magnesium mercury telluride (MgHg2Te3) (Cc) by r²SCAN+rVV10 → bulk modulus 41 GPa
TaTe4I (P-1) by r²SCAN+rVV10 → bulk modulus 21 GPa
orthorhombic YMnO3 (Pnma) by r²SCAN+U → bulk modulus 172 GPa
intermetallic Zr4Cu3 (I4/mmm) by r²SCAN → bulk modulus 117 GPa
sodium silver oxide (NaAg3O2) (Ibam) by r²SCAN → bulk modulus 69 GPa
Ca3Au2Bi2 (Cmmm) by r²SCAN → bulk modulus 49 GPa
Cu4Mo5O17 (P-1) by r²SCAN+U → bulk modulus 78 GPa
magnesium nickel germanide (Mg2Ni2Ge) (C2/c) by r²SCAN → bulk modulus 89 GPa
CoNiSi (Pnma) by r²SCAN → bulk modulus 210 GPa
normal spinel Mg2TiO4 by r²SCAN+U → bulk modulus 166 GPa [measured: bulk modulus = 152 GPa (cubic inverse spinel, ultrasonic measurements)]
magnesium tungsten oxide (Mg3WO6) (P21/c) by r²SCAN → bulk modulus 158 GPa
ScMn2SiC (Cmcm) by r²SCAN → bulk modulus 156 GPa